Ba3Yb2O5Te (P4/mmm): theory against experiment

### Volume
| source | value | notes |
|---|---|---|
| DFT-r2SCAN | 20.53 Å³/atom | calculated |
| expt. | 20.34 Å³/atom | 180 K, diffraction |